Relaxed structures from a DFT study of interstitial Ta in BeO (P63mc)

They can include metastable forms and reference structures, such as a clean host or a free molecule. Learned potentials proposed many of the starting structures, and made any amorphous part.

A periodic cell (Be52O52Ta, charge +1, net moment 2 μB), relaxed in HSE06 with forces of up to 0.34 eV/Å left:
105
Lattice="6.7271 6.991 0 -2.6908 9.3213 0 4.0363 2.3303 8.741" pbc="T T T"
Be 0.014 4.676 1.253
O 4.019 3.905 1.649
O 5.372 6.235 1.642
O -1.34 8.523 1.639
O 1.339 8.546 1.649
O 6.733 8.526 1.634
O 4.028 8.572 1.646
O -0.022 10.892 1.637
O 2.678 10.89 1.635
O 4.007 13.233 1.639
O 2.71 6.239 1.661
O 1.315 3.938 1.753
O 0.016 6.166 1.758
O 5.414 10.917 1.845
Be 2.699 3.105 2.183
Be 4.047 5.453 2.186
Be 0 7.785 2.185
Be 2.69 7.794 2.191
Be 5.365 7.77 2.17
Be -1.33 10.074 2.177
Be 1.328 10.109 2.169
Be 3.995 10.106 2.212
Be 2.663 12.439 2.172
Be 4.025 14.789 2.175
Be 1.482 5.53 2.344
Be 6.726 9.956 2.32
Be 5.245 12.52 2.331
O 2.679 3.106 3.811
O 4.025 5.446 3.841
O -0.015 7.778 3.815
O 2.685 7.77 3.846
O 5.381 7.782 3.804
O 8.071 7.764 3.814
O 1.334 10.114 3.805
O 4.018 10.107 3.836
O 2.688 12.43 3.809
O 4.032 14.763 3.811
O 1.362 5.461 3.916
O 6.724 10.083 3.882
O 5.346 12.456 3.897
Be 4.029 3.86 4.323
Be 5.394 6.229 4.321
Be 1.315 8.57 4.328
Be 4.041 8.56 4.342
Be 1.35 3.869 4.382
Be 2.708 6.233 4.416
Be 6.735 8.526 4.373
Be -0.009 10.878 4.353
Be 2.674 10.878 4.362
Be 5.359 10.878 4.397
Be 3.994 13.229 4.399
Be 6.7 13.241 4.385
Be 5.371 15.542 4.358
O 4.028 3.822 5.934
O 5.417 6.227 5.94
O 1.287 8.586 5.94
O 6.744 8.549 5.978
O 4.053 8.563 5.965
O 9.4 8.56 5.996
O 2.686 10.859 6.004
O 5.373 10.886 6.026
O 8.053 10.857 5.996
O 3.999 13.217 6.027
O 6.672 13.236 5.997
O 5.373 15.551 6.002
O 2.683 6.211 6.108
Be 4.168 5.339 6.401
Be 2.652 7.914 6.434
Be 2.675 3.112 6.526
Be 5.412 7.779 6.474
Be 8.072 7.779 6.542
Be 1.315 10.129 6.533
Be 4.038 10.104 6.548
Be 6.709 10.08 6.547
Be 2.683 12.394 6.542
Be 7.925 12.375 6.498
Be 4.051 14.773 6.547
Be 6.705 14.784 6.534
Be 5.336 12.439 6.56
O 4.394 5.132 7.97
O 2.551 8.161 8.005
O 5.516 7.821 8.077
O 7.716 12.284 8.105
O 6.77 5.465 8.202
O 8.094 7.79 8.197
O 4.063 10.079 8.198
O 6.697 10.062 8.197
O 9.391 10.159 8.192
O 2.721 12.33 8.192
O 5.289 12.432 8.202
O 6.709 14.773 8.192
O 8.011 17.181 8.189
Ta 2.807 6.212 8.376
Be 5.372 6.27 8.586
Be 4.052 8.457 8.556
Be 4.11 3.751 8.712
Be 6.757 8.552 8.71
Be 9.392 8.594 8.726
Be 2.709 10.824 8.721
Be 7.976 10.838 8.736
Be 5.36 10.867 8.726
Be 3.998 13.215 8.722
Be 6.591 13.209 8.729
Be 5.377 15.561 8.729
Be 7.975 15.664 8.712

A periodic cell (Be52O52Ta, net moment 3 μB), relaxed in HSE06 with forces of up to 0.13 eV/Å left:
105
Lattice="6.7271 6.991 0 -2.6908 9.3213 0 4.0363 2.3303 8.741" pbc="T T T"
Be 0.075 4.683 1.261
O 5.372 6.228 1.647
O -1.337 8.513 1.642
O 1.342 8.548 1.649
O -0.023 10.892 1.642
O 2.68 10.892 1.633
O 4.014 13.228 1.642
O 4.021 3.901 1.656
O 2.711 6.238 1.664
O 6.745 8.512 1.663
O 4.031 8.572 1.659
O 0.033 6.169 1.8
O 1.33 3.952 1.853
O 5.423 10.952 1.885
Be 2.692 3.107 2.19
Be 4.047 5.451 2.183
Be 0.006 7.78 2.183
Be 2.697 7.796 2.179
Be 5.371 7.775 2.164
Be -1.333 10.069 2.172
Be 1.331 10.112 2.162
Be 4.012 10.112 2.201
Be 2.671 12.436 2.168
Be 4.027 14.781 2.17
Be 6.723 9.964 2.317
Be 5.266 12.524 2.338
Be 1.492 5.531 2.377
O 2.683 3.092 3.821
O 4.025 5.444 3.841
O -0.015 7.783 3.818
O 2.685 7.772 3.842
O 5.381 7.783 3.804
O 8.073 7.758 3.815
O 1.339 10.113 3.802
O 4.018 10.111 3.838
O 2.692 12.427 3.808
O 4.032 14.761 3.81
O 1.367 5.473 3.946
O 6.719 10.082 3.894
O 5.346 12.464 3.913
Be 4.027 3.849 4.317
Be 5.396 6.232 4.312
Be 1.317 8.569 4.328
Be 4.038 8.563 4.337
Be 1.351 3.868 4.384
Be 2.711 6.24 4.429
Be 6.74 8.53 4.368
Be -0.007 10.867 4.354
Be 2.676 10.877 4.365
Be 5.361 10.881 4.403
Be 3.993 13.229 4.404
Be 6.699 13.248 4.394
Be 5.37 15.542 4.36
O 4.021 3.805 5.912
O 5.418 6.236 5.919
O 1.281 8.58 5.935
O 9.399 8.54 5.987
O 4.049 8.568 5.958
O 6.753 8.557 5.97
O 2.682 10.858 6.008
O 5.372 10.888 6.034
O 8.056 10.858 5.995
O 3.988 13.219 6.032
O 6.664 13.243 5.996
O 5.363 15.547 6.001
O 2.688 6.219 6.106
Be 4.155 5.333 6.371
Be 5.417 7.792 6.447
Be 2.645 7.903 6.447
Be 2.673 3.094 6.522
Be 8.069 7.773 6.542
Be 1.315 10.117 6.542
Be 7.932 12.383 6.509
Be 6.698 14.783 6.539
Be 4.036 10.106 6.557
Be 6.72 10.09 6.562
Be 2.667 12.397 6.567
Be 5.33 12.444 6.57
Be 4.038 14.773 6.556
O 4.439 5.101 7.881
O 5.529 7.845 8.034
O 2.534 8.176 7.991
O 7.674 12.31 8.072
O 6.757 5.473 8.21
O 8.082 7.775 8.197
O 4.067 10.074 8.203
O 6.718 10.077 8.205
O 9.388 10.063 8.156
O 2.699 12.32 8.21
O 5.268 12.438 8.207
O 6.688 14.783 8.191
O 8.004 17.165 8.193
Ta 2.837 6.172 8.431
Be 5.313 6.289 8.496
Be 4.044 8.424 8.512
Be 4.027 3.812 8.7
Be 6.76 8.567 8.702
Be 9.387 8.569 8.721
Be 2.701 10.82 8.722
Be 5.372 10.868 8.722
Be 8.064 10.903 8.718
Be 3.968 13.214 8.723
Be 6.591 13.217 8.716
Be 5.361 15.559 8.732
Be 7.979 15.645 8.706

A periodic cell (Be52O52Ta, charge -2, net moment 1 μB), relaxed in HSE06 with forces of up to 0.14 eV/Å left:
105
Lattice="6.7271 6.991 0 -2.6908 9.3213 0 4.0363 2.3303 8.741" pbc="T T T"
Be 0.015 5.887 0.018
Be 1.336 13.231 0.004
Be 4.359 8.773 0.052
Be 0.151 4.228 1.432
Be 5.963 9.517 1.459
O 2.638 10.894 1.647
O 4.024 13.237 1.644
O 4.068 3.886 1.662
O 5.343 6.154 1.652
O 2.754 6.321 1.658
O 6.687 8.236 1.744
O -1.32 8.494 1.654
O 1.349 8.57 1.66
O 4.056 8.583 1.739
O -0.049 10.892 1.652
O 1.605 4.12 1.777
O 0.038 6.195 1.756
O 5.238 10.987 1.897
Be 2.699 3.122 2.199
Be 4.02 5.428 2.177
Be 0.016 7.777 2.177
Be 2.703 7.829 2.185
Be -1.35 10.055 2.204
Be 1.301 10.121 2.167
Be 2.692 12.442 2.171
Be 4.038 14.77 2.163
Be 1.501 5.583 2.298
Be 5.338 7.633 2.253
Be 3.934 10.146 2.277
Be 5.313 12.527 2.291
O 2.68 3.089 3.824
O 4.019 5.445 3.841
O -0.009 7.802 3.829
O 5.352 7.777 3.848
O 8.076 7.762 3.842
O 1.334 10.121 3.817
O 2.701 12.432 3.811
O 4.037 14.771 3.805
O 1.359 5.506 3.909
O 2.677 7.794 3.857
O 3.988 10.12 3.89
O 6.702 10.131 3.933
O 5.356 12.494 3.897
Be 4.017 3.845 4.302
Be 1.301 3.877 4.339
Be 5.407 6.243 4.319
Be 6.732 8.611 4.337
Be 2.69 6.253 4.409
Be 1.321 8.579 4.351
Be 4.029 8.573 4.378
Be -0.019 10.874 4.355
Be 2.668 10.891 4.4
Be 5.396 10.886 4.388
Be 4.01 13.234 4.396
Be 6.707 13.256 4.383
Be 5.371 15.556 4.371
O 4.016 3.805 5.88
O 5.449 6.273 5.889
O 9.398 8.53 5.977
O 1.301 8.585 5.966
O 4.05 8.582 5.99
O 6.752 8.575 5.984
O 2.671 10.877 6.029
O 5.359 10.917 6.042
O 8.067 10.893 5.987
O 3.987 13.234 6.027
O 6.67 13.257 5.992
O 5.369 15.549 6.01
O 2.699 6.243 6.067
Be 4.159 5.372 6.274
Be 2.657 3.093 6.49
Be 5.42 7.817 6.494
Be 8.056 7.785 6.543
Be 2.674 7.902 6.508
Be 7.959 12.41 6.516
Be 6.705 14.79 6.55
Be 1.317 10.126 6.558
Be 4.043 10.118 6.61
Be 6.725 10.125 6.578
Be 2.658 12.424 6.576
Be 5.333 12.453 6.572
Be 4.027 14.785 6.569
O 4.514 5.163 7.723
O 5.536 7.846 8.084
O 2.567 8.128 8.055
O 9.396 9.976 8.087
O 7.708 12.399 8.07
O 6.791 5.461 8.215
O 8.078 7.768 8.196
O 4.057 10.13 8.212
O 6.703 10.113 8.186
O 2.686 12.356 8.213
O 5.278 12.461 8.208
O 6.7 14.8 8.197
O 8.021 17.148 8.2
Ta 2.949 6.095 8.481
Be 3.956 3.872 8.609
Be 5.364 6.297 8.593
Be 9.389 8.541 8.713
Be 6.767 8.63 8.695
Be 2.719 10.841 8.73
Be 5.385 10.866 8.706
Be 3.963 13.221 8.733
Be 6.592 13.233 8.718
Be 8.01 15.633 8.717

A periodic cell (Be52O52Ta, charge -3), relaxed in HSE06 with forces of up to 0.13 eV/Å left:
105
Lattice="6.7271 6.991 0 -2.6908 9.3213 0 4.0363 2.3303 8.741" pbc="T T T"
Be 0.035 5.771 0.036
Be 4.416 8.796 0.034
Be 1.324 13.23 0.006
Be 0.23 4.123 1.399
Be 5.972 9.457 1.425
O 2.656 10.893 1.645
O 4.043 13.222 1.643
O 4.07 3.879 1.665
O 5.342 6.146 1.655
O 2.745 6.314 1.657
O -1.321 8.499 1.657
O 1.352 8.581 1.656
O 4.056 8.564 1.744
O -0.047 10.892 1.66
O 0.055 6.231 1.757
O 1.595 4.114 1.936
O 6.678 8.233 1.861
O 5.295 10.941 1.956
Be 2.701 3.116 2.219
Be 4.011 5.424 2.173
Be 0.019 7.785 2.171
Be 2.701 7.827 2.175
Be -1.353 10.055 2.219
Be 1.311 10.123 2.167
Be 2.707 12.438 2.166
Be 4.045 14.764 2.162
Be 1.475 5.594 2.318
Be 5.328 7.625 2.278
Be 3.967 10.133 2.267
Be 5.366 12.497 2.264
O 2.697 3.067 3.844
O 4.012 5.443 3.838
O -0.009 7.811 3.835
O 1.341 10.119 3.819
O 2.708 12.433 3.806
O 4.036 14.772 3.805
O 1.35 5.532 3.935
O 2.673 7.8 3.852
O 5.331 7.77 3.872
O 8.089 7.753 3.862
O 3.986 10.12 3.893
O 5.363 12.5 3.895
O 6.704 10.126 3.976
Be 4.019 3.838 4.297
Be 1.304 3.882 4.326
Be 5.401 6.242 4.32
Be 6.733 8.607 4.335
Be 2.679 6.267 4.412
Be 1.323 8.579 4.357
Be 4.02 8.579 4.383
Be -0.012 10.863 4.366
Be 2.672 10.892 4.398
Be 5.401 10.89 4.386
Be 4.017 13.232 4.389
Be 6.704 13.264 4.394
Be 5.373 15.554 4.378
O 4.004 3.797 5.861
O 5.446 6.284 5.881
O 2.688 6.26 6.049
O 9.399 8.515 5.98
O 1.304 8.585 5.972
O 4.048 8.602 5.989
O 6.759 8.574 5.983
O 2.663 10.888 6.026
O 5.357 10.933 6.042
O 8.068 10.894 5.982
O 3.982 13.238 6.023
O 6.666 13.267 5.998
O 5.365 15.545 6.018
Be 4.118 5.389 6.247
Be 2.646 3.087 6.472
Be 5.414 7.836 6.479
Be 8.053 7.782 6.548
Be 2.699 7.896 6.532
Be 7.979 12.405 6.528
Be 1.321 10.124 6.564
Be 4.039 10.138 6.615
Be 6.723 10.131 6.574
Be 2.647 12.44 6.579
Be 5.334 12.463 6.578
Be 4.014 14.785 6.57
Be 6.709 14.79 6.556
O 4.526 5.131 7.648
O 5.55 7.868 8.056
O 2.581 8.158 8.057
O 9.38 9.95 8.058
O 7.687 12.386 8.056
O 6.775 5.474 8.217
O 8.077 7.764 8.201
O 6.682 10.11 8.176
O 4.048 10.193 8.195
O 2.666 12.371 8.221
O 5.269 12.487 8.213
O 6.703 14.804 8.203
O 8.02 17.151 8.205
Be 5.269 6.293 8.414
Be 3.912 3.939 8.476
Ta 2.928 6.111 8.523
Be 9.388 8.539 8.713
Be 6.761 8.635 8.691
Be 2.716 10.86 8.731
Be 5.378 10.879 8.695
Be 3.941 13.236 8.74
Be 6.596 13.231 8.716
Be 8.023 15.64 8.72

A periodic cell (Be52O52Ta, charge -4, net moment 1 μB), relaxed in HSE06 with forces of up to 0.52 eV/Å left:
105
Lattice="6.7271 6.991 0 -2.6908 9.3213 0 4.0363 2.3303 8.741" pbc="T T T"
Be 1.321 3.943 0.01
Be 2.769 6.359 0.026
Be 1.233 8.608 0.014
Be 1.313 13.255 0.01
Be 5.304 10.204 0.214
Ta 5.089 7.899 1.181
O 0.424 1.637 1.343
O 5.473 5.795 1.312
O 3.295 8.903 1.503
O 1.384 3.971 1.599
O 3.977 3.959 1.641
O -0.028 6.246 1.621
O -1.416 8.536 1.583
O 1.033 8.678 1.557
O 0.036 10.941 1.637
O 2.524 11.086 1.56
O 4.07 13.17 1.631
O 2.586 6.226 1.659
O 5.371 10.962 1.694
Be 2.649 3.175 2.116
Be 1.3 5.438 2.135
Be 4.078 5.623 2.121
Be -0.064 7.794 2.11
Be -1.283 10.096 2.102
Be 1.36 10.136 2.085
Be 5.385 12.435 2.131
Be 2.645 12.5 2.118
Be 4.028 14.731 2.102
Be 6.35 9.728 2.192
Be 4.307 9.837 2.285
Be 3.103 7.615 2.36
Be 5.235 7.885 3.111
O 2.674 3.127 3.811
O 1.321 5.454 3.834
O -0.049 7.784 3.792
O 8.058 7.78 3.8
O 1.344 10.111 3.787
O 5.372 12.445 3.819
O 2.678 12.461 3.8
O 4.003 14.767 3.805
O 4.03 5.451 3.855
O 2.647 7.779 3.923
O 4.008 10.12 3.906
O 6.722 10.089 3.877
Be 1.333 3.901 4.332
Be 4.022 3.902 4.311
Be 1.299 8.557 4.306
Be 0.002 10.879 4.284
Be 2.669 10.906 4.297
Be 4.03 13.215 4.316
Be 6.702 13.228 4.322
Be 5.344 15.548 4.316
Be 2.672 6.218 4.377
Be 5.373 10.893 4.355
Be 5.369 6.153 4.468
O 5.393 7.779 4.502
Be 3.924 8.607 4.536
Be 6.794 8.598 4.482
O 4.054 3.9 5.939
O 2.678 10.902 5.945
O 6.732 17.828 5.907
O 2.686 6.232 6
O 1.308 8.538 5.952
O 5.366 10.915 5.987
O 8.095 10.909 6.014
O 4.044 13.224 5.955
O 6.697 13.245 5.951
O 5.348 15.544 5.958
O 5.389 6.145 6.092
O 3.957 8.61 6.12
O 6.805 8.623 6.092
Be 2.747 3.068 6.477
Be 4.018 5.449 6.544
Be 5.385 7.795 6.542
Be 8.078 7.771 6.511
Be 1.369 10.077 6.463
Be 6.725 10.16 6.55
Be 2.711 12.437 6.48
Be 5.374 12.462 6.524
Be 8.052 12.492 6.516
Be 6.703 14.794 6.518
Be 2.656 7.778 6.624
Be 4.011 10.145 6.565
Be 4.036 14.751 6.574
O 9.812 9.804 7.955
O 4.07 5.469 8.11
O 8.044 7.738 8.089
O 6.57 10.189 8.114
O 2.834 12.412 8.073
O 5.368 12.5 8.14
O 7.916 12.635 8.075
O 6.687 14.859 8.144
O 8.174 16.974 8.055
O 6.732 5.455 8.19
O 2.701 7.833 8.171
O 5.397 7.816 8.174
O 4.007 10.127 8.162
Be 9.496 8.31 8.502
Be 4.215 3.939 8.553
Be 4.012 8.537 8.696
Be 2.682 10.872 8.667
Be 7.622 11.236 8.736
Be 4.059 13.24 8.739
Be 6.654 13.355 8.738
Be 8.13 15.486 8.712

A periodic cell (Be52O52Ta, charge -5), relaxed in HSE06 with forces of up to 0.32 eV/Å left:
105
Lattice="6.7271 6.991 0 -2.6908 9.3213 0 4.0363 2.3303 8.741" pbc="T T T"
Be 1.214 8.589 0.005
Be 3.582 8.853 0.034
Be 0.024 10.91 0
Be 1.29 13.273 0.013
Be 3.219 6.661 0.235
Be 5.293 10.178 0.216
Ta 5.129 7.892 1.194
O 0.452 1.623 1.323
O 5.536 5.775 1.318
O 2.5 11.112 1.543
O 1.331 3.935 1.608
O 3.957 3.971 1.629
O -0.055 6.239 1.617
O -1.396 8.529 1.585
O 1.046 8.671 1.551
O 3.321 8.96 1.557
O 0.042 10.935 1.643
O 4.068 13.158 1.635
O 2.515 6.222 1.681
O 5.378 10.968 1.692
Be 2.646 3.182 2.104
Be 1.27 5.425 2.108
Be 4.105 5.781 2.103
Be -0.051 7.783 2.1
Be -1.278 10.086 2.103
Be 1.375 10.134 2.074
Be 5.373 12.433 2.129
Be 2.621 12.521 2.1
Be 4.056 14.718 2.113
Be 6.436 9.778 2.154
Be 3.097 7.61 2.311
Be 4.377 9.82 2.308
Be 5.26 7.85 3.133
O 2.673 3.127 3.806
O 1.312 5.447 3.839
O -0.045 7.78 3.79
O 8.063 7.778 3.805
O 1.348 10.111 3.783
O 5.372 12.442 3.824
O 2.676 12.463 3.791
O 4.015 14.758 3.81
O 4.029 5.458 3.859
O 2.653 7.782 3.912
O 4.021 10.125 3.909
O 6.733 10.095 3.888
Be 1.337 3.902 4.343
Be 4.021 3.91 4.293
Be 1.306 8.555 4.298
Be 0.004 10.882 4.284
Be 2.674 10.907 4.285
Be 4.029 13.209 4.314
Be 6.704 13.223 4.324
Be 5.349 15.546 4.32
Be 2.669 6.22 4.361
Be 5.38 10.891 4.362
Be 5.367 6.143 4.466
O 5.378 7.778 4.524
Be 3.921 8.609 4.53
Be 6.787 8.599 4.489
O 4.053 3.894 5.92
O 1.292 8.54 5.942
O 2.671 10.903 5.935
O 6.726 17.832 5.906
O 2.674 6.23 5.994
O 5.359 10.912 5.989
O 8.092 10.901 6.022
O 4.046 13.217 5.95
O 6.693 13.242 5.955
O 5.341 15.541 5.958
O 5.384 6.117 6.076
O 3.924 8.617 6.105
O 6.793 8.62 6.099
Be 2.753 3.071 6.478
Be 4.009 5.44 6.531
Be 8.062 7.774 6.524
Be 1.357 10.079 6.463
Be 2.71 12.433 6.471
Be 5.371 12.457 6.53
Be 8.049 12.48 6.527
Be 6.694 14.795 6.521
Be 2.638 7.778 6.62
Be 5.352 7.776 6.574
Be 3.999 10.138 6.563
Be 6.711 10.146 6.57
Be 4.027 14.747 6.576
O 9.858 9.83 7.946
O 8.162 16.985 8.047
O 4.044 5.425 8.093
O 5.241 7.718 8.124
O 8.056 7.737 8.084
O 6.527 10.206 8.116
O 2.853 12.401 8.061
O 5.359 12.5 8.137
O 7.912 12.601 8.085
O 6.672 14.853 8.137
O 6.717 5.45 8.188
O 2.645 7.83 8.163
O 3.988 10.116 8.155
Be 4.234 3.917 8.532
Be 9.472 8.338 8.525
Be 5.315 6.272 8.73
Be 3.989 8.497 8.674
Be 2.675 10.862 8.662
Be 6.654 13.346 8.733
Be 8.098 15.498 8.709

A periodic cell (Be52O52Ta, charge +1), relaxed in HSE06 with forces of up to 0.42 eV/Å left:
105
Lattice="6.7271 6.991 0 -2.6908 9.3213 0 4.0363 2.3303 8.741" pbc="T T T"
Be 3.959 8.472 0.03
Be 2.571 10.885 0.025
Be -0.099 4.607 1.213
O 4.014 3.896 1.645
O 5.366 6.227 1.639
O -1.344 8.525 1.637
O 6.728 8.516 1.639
O -0.027 10.887 1.637
O 4.003 13.235 1.64
O 1.284 3.918 1.682
O -0.004 6.153 1.679
O 2.691 6.221 1.651
O 1.335 8.544 1.651
O 4.019 8.547 1.665
O 2.662 10.889 1.657
O 5.371 10.892 1.87
Be 2.692 3.096 2.179
Be 4.041 5.445 2.18
Be -0.009 7.789 2.183
Be 2.68 7.78 2.193
Be 5.364 7.759 2.173
Be -1.339 10.075 2.179
Be 1.32 10.107 2.181
Be 3.986 10.095 2.219
Be 2.659 12.438 2.178
Be 4.021 14.786 2.176
Be 1.446 5.501 2.294
Be 6.678 9.938 2.315
Be 5.213 12.487 2.322
O 2.671 3.107 3.803
O 4.03 5.443 3.826
O -0.013 7.767 3.807
O 2.681 7.771 3.835
O 5.385 7.779 3.803
O 8.069 7.761 3.821
O 1.326 10.114 3.812
O 4.008 10.104 3.846
O 2.687 12.431 3.813
O 4.035 14.763 3.811
O 1.352 5.451 3.877
O 6.725 10.076 3.883
O 5.352 12.459 3.891
Be 4.025 3.863 4.32
Be 5.396 6.229 4.32
Be 1.317 8.567 4.326
Be 4.043 8.557 4.338
Be 1.345 3.871 4.377
Be 2.71 6.233 4.392
Be 6.732 8.52 4.384
Be -0.015 10.878 4.359
Be 2.671 10.878 4.367
Be 5.358 10.877 4.39
Be 3.998 13.23 4.397
Be 6.707 13.231 4.381
Be 5.375 15.538 4.36
O 4.028 3.823 5.932
O 5.429 6.232 5.935
O 1.29 8.59 5.939
O 2.727 6.237 6.048
O 6.739 8.543 6.002
O 4.072 8.576 5.952
O 9.397 8.565 6.002
O 2.685 10.867 6.01
O 5.382 10.892 6.022
O 8.053 10.866 6
O 4.008 13.218 6.024
O 6.697 13.223 6.004
O 5.389 15.542 6.005
Be 4.17 5.336 6.399
Be 2.661 7.946 6.424
Be 2.677 3.12 6.535
Be 5.398 7.774 6.485
Be 8.075 7.772 6.544
Be 1.317 10.133 6.537
Be 4.045 10.118 6.541
Be 2.683 12.405 6.546
Be 7.954 12.376 6.515
Be 4.059 14.772 6.54
Be 6.728 14.774 6.539
Be 6.71 10.081 6.552
Be 5.348 12.442 6.557
O 4.421 5.2 7.952
O 2.664 8.231 7.983
O 5.41 7.772 8.125
O 6.807 5.456 8.199
O 8.078 7.782 8.198
O 6.694 10.045 8.204
O 4.081 10.146 8.197
O 9.399 10.156 8.195
O 7.747 12.263 8.195
O 2.711 12.363 8.195
O 5.316 12.446 8.202
O 6.76 14.766 8.198
O 8.015 17.179 8.192
Ta 2.729 6.243 8.295
Be 5.435 6.196 8.644
Be 4.05 8.603 8.647
Be 4.095 3.82 8.717
Be 6.723 8.527 8.712
Be 9.394 8.591 8.727
Be 2.7 10.86 8.719
Be 5.382 10.895 8.731
Be 4.01 13.209 8.72
Be 5.409 15.556 8.73
Be 8.039 15.654 8.72

A periodic cell (Be52O52Ta, charge -1, net moment 2 μB), relaxed in HSE06 with forces of up to 0.50 eV/Å left:
105
Lattice="6.7271 6.991 0 -2.6908 9.3213 0 4.0363 2.3303 8.741" pbc="T T T"
Be 1.347 13.227 0.003
Be 0.078 4.38 1.417
Be 5.865 9.539 1.463
O -0.045 10.887 1.649
O 2.629 10.897 1.649
O 4.009 13.241 1.649
O 4.053 3.891 1.663
O 1.546 4.082 1.712
O 0.022 6.135 1.72
O 5.356 6.167 1.653
O 2.759 6.31 1.663
O 6.698 8.295 1.698
O -1.316 8.492 1.654
O 1.357 8.554 1.661
O 4.092 8.61 1.706
O 5.234 10.993 1.881
Be 2.683 3.12 2.188
Be 4.038 5.429 2.185
Be 5.369 7.639 2.244
Be 0.016 7.767 2.186
Be 2.718 7.825 2.2
Be -1.35 10.067 2.2
Be 1.297 10.118 2.177
Be 2.672 12.447 2.179
Be 4.038 14.772 2.173
Be 1.522 5.548 2.292
Be 3.912 10.166 2.286
Be 5.266 12.529 2.314
O 2.674 3.096 3.814
O 4.028 5.446 3.842
O -0.002 7.787 3.821
O 5.364 7.778 3.837
O 8.072 7.763 3.836
O 1.332 10.117 3.821
O 2.697 12.431 3.816
O 4.041 14.769 3.81
O 1.365 5.492 3.891
O 2.69 7.792 3.851
O 3.99 10.119 3.887
O 6.699 10.127 3.946
O 5.355 12.487 3.902
Be 4.016 3.848 4.306
Be 1.301 3.868 4.341
Be 5.412 6.242 4.324
Be 1.327 8.574 4.349
Be 6.734 8.609 4.346
Be 2.701 6.245 4.406
Be 4.04 8.571 4.376
Be -0.021 10.878 4.354
Be 2.667 10.89 4.401
Be 5.398 10.88 4.398
Be 4.007 13.234 4.404
Be 6.712 13.245 4.383
Be 5.375 15.553 4.368
O 4.026 3.807 5.891
O 5.455 6.267 5.899
O 9.403 8.538 5.982
O 1.308 8.582 5.967
O 4.058 8.58 5.992
O 6.752 8.567 6
O 2.681 10.87 6.033
O 8.07 10.886 5.991
O 3.997 13.229 6.032
O 6.679 13.248 5.994
O 5.382 15.548 6.007
O 2.7 6.239 6.067
O 5.365 10.909 6.059
Be 4.19 5.356 6.302
Be 2.671 3.1 6.499
Be 5.421 7.801 6.504
Be 8.066 7.781 6.542
Be 2.68 7.908 6.5
Be 7.959 12.399 6.507
Be 6.713 14.786 6.548
Be 1.32 10.127 6.554
Be 4.047 10.116 6.591
Be 6.733 10.113 6.554
Be 2.669 12.418 6.576
Be 5.338 12.451 6.572
Be 4.043 14.783 6.571
O 4.534 5.155 7.765
O 5.508 7.847 8.11
O 2.59 8.155 8.067
O 9.391 10.014 8.112
O 7.706 12.368 8.084
O 6.807 5.458 8.212
O 8.084 7.769 8.198
O 4.08 10.095 8.23
O 6.749 10.112 8.213
O 2.7 12.344 8.21
O 5.285 12.447 8.214
O 6.716 14.791 8.199
O 8.025 17.156 8.2
Ta 2.919 6.109 8.39
Be 3.98 3.878 8.648
Be 5.371 6.279 8.642
Be 4.061 8.433 8.693
Be 6.774 8.595 8.708
Be 9.396 8.553 8.715
Be 2.713 10.845 8.736
Be 5.395 10.879 8.724
Be 8.162 10.954 8.718
Be 3.973 13.218 8.731
Be 6.59 13.233 8.726
Be 8.008 15.644 8.724

A periodic cell (Be52O52Ta, charge -1), relaxed in HSE06 with forces of up to 0.50 eV/Å left:
105
Lattice="6.7271 6.991 0 -2.6908 9.3213 0 4.0363 2.3303 8.741" pbc="T T T"
Be 4.192 8.706 0.026
Be 1.347 13.233 0.004
Be 0.123 4.28 1.452
Be 5.987 9.55 1.499
O 5.34 6.155 1.648
O -0.056 10.894 1.647
O 2.628 10.896 1.645
O 4.011 13.24 1.645
O 4.063 3.889 1.661
O 1.618 4.14 1.706
O 0.023 6.171 1.737
O 2.757 6.335 1.659
O 6.681 8.221 1.696
O -1.32 8.489 1.651
O 1.342 8.566 1.659
O 4.053 8.598 1.721
O 5.227 10.998 1.863
Be 2.701 3.124 2.194
Be 4.024 5.429 2.179
Be 5.324 7.633 2.241
Be 0.011 7.774 2.185
Be 2.701 7.839 2.197
Be -1.348 10.048 2.206
Be 1.296 10.123 2.172
Be 2.684 12.442 2.173
Be 4.031 14.768 2.166
Be 1.509 5.595 2.288
Be 3.923 10.157 2.273
Be 5.282 12.531 2.298
O 2.67 3.098 3.812
O 4.022 5.447 3.842
O -0.01 7.797 3.826
O 5.354 7.782 3.836
O 8.067 7.765 3.836
O 1.328 10.123 3.819
O 2.697 12.431 3.811
O 4.036 14.77 3.804
O 1.357 5.499 3.889
O 2.678 7.797 3.855
O 3.989 10.118 3.886
O 6.702 10.131 3.911
O 5.352 12.489 3.896
Be 4.016 3.842 4.296
Be 1.3 3.878 4.339
Be 5.413 6.248 4.313
Be 6.728 8.612 4.339
Be 2.69 6.253 4.393
Be 1.318 8.58 4.351
Be 4.029 8.572 4.381
Be -0.025 10.879 4.354
Be 2.667 10.891 4.398
Be 5.393 10.883 4.383
Be 4.005 13.233 4.397
Be 6.704 13.252 4.379
Be 5.368 15.554 4.368
O 4.019 3.8 5.879
O 5.455 6.277 5.889
O 9.397 8.537 5.983
O 1.299 8.583 5.969
O 4.042 8.57 6.002
O 6.748 8.581 5.993
O 2.676 10.871 6.033
O 5.364 10.909 6.045
O 8.068 10.901 5.994
O 3.989 13.233 6.03
O 6.67 13.254 5.991
O 5.369 15.553 6.008
O 2.703 6.233 6.052
Be 4.171 5.367 6.232
Be 2.665 3.094 6.497
Be 5.421 7.814 6.504
Be 8.057 7.787 6.542
Be 2.655 7.888 6.504
Be 7.96 12.43 6.504
Be 6.7 14.791 6.548
Be 1.316 10.124 6.555
Be 4.044 10.109 6.596
Be 6.731 10.13 6.567
Be 2.663 12.418 6.565
Be 5.334 12.45 6.567
Be 4.031 14.787 6.561
O 4.5 5.173 7.714
O 5.515 7.853 8.114
O 2.554 8.056 8.079
O 9.394 10.009 8.115
O 7.769 12.443 8.087
O 6.788 5.464 8.216
O 8.072 7.777 8.197
O 4.063 10.086 8.222
O 6.746 10.146 8.208
O 2.691 12.35 8.213
O 5.292 12.454 8.208
O 6.691 14.801 8.195
O 8.028 17.138 8.201
Ta 3.043 6.021 8.439
Be 3.995 3.756 8.723
Be 5.487 6.333 8.721
Be 4.025 8.335 8.74
Be 9.389 8.539 8.714
Be 6.773 8.636 8.707
Be 2.718 10.825 8.734
Be 5.384 10.876 8.72
Be 3.976 13.216 8.734
Be 6.607 13.244 8.721
Be 8.002 15.615 8.721
